First-principles data

BaAg2Se2 [I4/mmm], -2% equibiaxial strain in (001)
functional: SevenNet-0 (machine-learned potential)
volume: 24.9 Å³/atom

VReS2Te2 [P-6m2], -0.75% biaxial strain in the (0001) plane
functional: PBE+D3(BJ)
volume: 18.5 Å³/atom

Ge4Si3C [P3m1]
functional: PET-MAD-S 1.6 (machine-learned potential)
volume: 18.8 Å³/atom

Ag2NiSn [Fm-3m], at 6 GPa
functional: DFT (LDA)
volume: 15.3 Å³/atom

LiCuI2 [P4/mmm]
functional: SevenNet-l3i5 (machine-learned potential)
volume: 25.1 Å³/atom

HfNbTi2Si4 [Pmm2], under an applied pressure of 12 GPa
functional: PET-MAD-S 1.6 (machine-learned potential)
volume: 14.5 Å³/atom

Hf2ZrTiO8 [P-42m]
functional: MACE-MPA-0 (machine-learned potential)
volume: 11.0 Å³/atom

silicon(IV) oxide [P6522], +1.5% uniaxial deformation along [0001]
functional: DFT-PBEsol
volume: 18.3 Å³/atom
lab value: unstrained SiO2 (P3121): volume = 12.58 Å³/atom (diffraction)

PbHgTe2 [R3m]
functional: PBE+D3(BJ)
volume: 37.6 Å³/atom

ScGe2SbSe5 [P3m1]
functional: DFT (LDA)
volume: 22.6 Å³/atom

tin monocarbide [P63mc], +2% equibiaxial strain in (0001)
functional: SevenNet-0 (machine-learned potential)
volume: 16.9 Å³/atom

Ga3AlN4 [Cm]
functional: DFT-PBE
volume: 11.5 Å³/atom

SnTiMoTe6 [Cm], -1% equibiaxial strain in (001)
functional: rev-vdW-DF2
volume: 27.0 Å³/atom

WReO6 [P4/mmm]
functional: DFT-PBEsol
volume: 13.6 Å³/atom

Al3P2As [P3m1]
functional: DFT-r2SCAN
volume: 21.3 Å³/atom

ZrSi2-type hafnium disilicide
functional: DFT-r2SCAN
volume: 16.2 Å³/atom
lab value: volume = 16.23 Å³/atom (diffraction)

CoZrP2 [P4/nmm]
functional: DFT-PBEsol
volume: 13.9 Å³/atom

Cs3Ag3Bi2 [P-6m2]
functional: DFT-r2SCAN
volume: 41.7 Å³/atom

TaV2MoO6 [R3], +0.5% uniaxial deformation along [0001]
functional: CHGNet 0.3.0 (machine-learned potential)
remark: doubtful: it relaxed to a cell whose proportions differ from the given one's by over 8%
volume: 12.1 Å³/atom

ZrMoCS [P-6m2], +0.5% biaxial strain in the (0001) plane
functional: PET-MAD-S 1.6 (machine-learned potential)
volume: 14.4 Å³/atom

aluminium nitride [F-43m]
functional: r2SCAN+D3(BJ)
volume: 10.4 Å³/atom
lab value: AlN (P63mc): volume = 10.43 Å³/atom (diffraction)

cubic Ag2O [Pn-3m], -0.8% biaxial strain in the (001) plane
functional: PET-OMAD-S+D3(BJ) (machine-learned potential)
volume: 16.9 Å³/atom
lab value: unstrained Ag2O (Pn-3m): volume = 17.50 Å³/atom (diffraction)

SnSi7C8 [P3m1], -2.4% biaxial strain in the (0001) plane
functional: DFT-PBEsol
volume: 10.5 Å³/atom

MnVN2 [R-3m]
functional: MACE-MPA-0 (machine-learned potential)
volume: 8.4 Å³/atom

elemental sulfur [Pm-3m], +0.5% uniaxial deformation along [111]
functional: AM05
remark: doubtful: the k-mesh, or the interpolation on it, may be too coarse
volume: 16.3 Å³/atom
lab value: unstrained S (Fddd): volume = 25.76 Å³/atom (298 K, diffraction)

ScPbAsI2 [P-6m2]
functional: r2SCAN+rVV10
volume: 41.2 Å³/atom

TiWN2 [P-6m2], +2% equibiaxial strain in (0001)
functional: SevenNet-l3i5 (machine-learned potential)
remark: doubtful: it relaxed to a cell whose proportions differ from the given one's by over 8%
volume: 10.1 Å³/atom

PrBiSe2Cl2 [P4mm]
functional: PBE+D3(BJ)
volume: 24.3 Å³/atom

GeBi4Te7 [P-3m1], at 4 GPa
functional: rVV10
volume: 31.9 Å³/atom

Ga2SeS [R3m]
functional: SevenNet-l3i5+D3(BJ) (machine-learned potential)
volume: 23.1 Å³/atom

W3MoSSe7 [P3m1], -1% biaxial strain in the (0001) plane
functional: rev-vdW-DF2
volume: 19.9 Å³/atom

TiMoS4 [P-6m2], at 0.5 GPa
functional: PBE+D3(BJ)
volume: 17.6 Å³/atom